LaNiRuP2 (space group I-4m2) by DFT (r2SCAN) -> bulk modulus B 118 GPa
MgGeSe3 (space group Pm) by DFT (r2SCAN) -> bulk modulus B 26 GPa
dysprosium gold antimonide Dy3Au3Sb4 (space group I-43d) by DFT (r2SCAN) -> bulk modulus B 89 GPa
rubidium copper niobium telluride Rb2CuNbTe4 (space group Pca2_1) by DFT (r2SCAN) -> bulk modulus B 14 GPa
scandium tin selenide ScSnSe3 (space group P-31m) by r2SCAN+rVV10 -> bulk modulus B 29 GPa
Lu2Cu6ScIn3O12 (space group R-3) by r2SCAN+U -> bulk modulus B 138 GPa
intermetallic Hf2Ta6MoSn3 (space group Cccm) by DFT (r2SCAN) -> bulk modulus B 173 GPa
intermetallic Ti2Co3Sn2 (space group R3m) by DFT (r2SCAN) -> bulk modulus B 150 GPa
intermetallic TiW6Re3 (space group R-3m) by DFT (r2SCAN) -> bulk modulus B 319 GPa
CaSi3F (space group P-3m1) by DFT (r2SCAN) -> bulk modulus B 82 GPa
Ca2Hf3O8 (space group R-3m) by DFT (r2SCAN) -> bulk modulus B 125 GPa
ThGeO4 (space group I4_1/amd) by DFT (r2SCAN) -> bulk modulus B 169 GPa [lab value: bulk modulus 166 GPa (zircon, powder, Birch-Murnaghan fit, K' = 4.0, high-pressure XRD)]
MgO (space group P63/mmc) by DFT (r2SCAN) -> bulk modulus B 165 GPa [lab value: MgO (Fm-3m): bulk modulus 162 GPa (300 K)]
Ti5Cu4B8 (space group Immm) by DFT (r2SCAN) -> bulk modulus B 213 GPa
Sc5As3Te2 (space group R-3m) by DFT (r2SCAN) -> bulk modulus B 82 GPa
intermetallic WRe9Ru2Os3 (space group P-62m) by DFT (r2SCAN) -> bulk modulus B 378 GPa
hafnium iridium hydride HfIr3H (space group Pm-3m) by DFT (r2SCAN) -> bulk modulus B 297 GPa
calcium hafnium zirconium nitride CaHfZrN3 (space group P3m1) by DFT-PBEsol -> bulk modulus B 205 GPa
KNaSi2O5 (space group P2_1/c) by r2SCAN+rVV10 -> bulk modulus B 51 GPa
Sc2MgTiB4N2 (space group R-3m) by DFT (r2SCAN) -> bulk modulus B 187 GPa
yttrium tin sulfide Y5SnS4 (space group I4/m) by r2SCAN+rVV10 -> bulk modulus B 87 GPa
TiSeS (space group P-3m1) by r2SCAN+rVV10 -> bulk modulus B 39 GPa
terbium hafnium sulfide Tb3HfS6 (space group P2_1/m) by r2SCAN+rVV10 -> bulk modulus B 97 GPa
PtSeS (space group F-43m) by r2SCAN+rVV10 -> bulk modulus B 57 GPa
Ti2TaVC4 (space group P63/mmc) by DFT-PBEsol -> bulk modulus B 299 GPa
AuScS2 (space group R-3m) by r2SCAN+rVV10 -> bulk modulus B 74 GPa
cesium rubidium bismuth antimonide CsRbBiSb (space group P2_12_12_1) by r2SCAN+rVV10 -> bulk modulus B 13 GPa
cadmium palladium oxide CdPdO3 (space group R-3) by r2SCAN+rVV10 -> bulk modulus B 167 GPa
B2 NiAl (space group Pm-3m) by DFT (r2SCAN) -> bulk modulus B 178 GPa [lab value: bulk modulus 158 GPa]
cesium palladium hydride Cs6PdH2 (space group P-3m1) by r2SCAN+rVV10 -> bulk modulus B 3 GPa
barium lanthanum thorium telluride BaLaThTe3 (space group P3m1) by DFT (r2SCAN) -> bulk modulus B 52 GPa
KBa2SrTi2Ta2O12 (space group P-4m2) by DFT (r2SCAN) -> bulk modulus B 184 GPa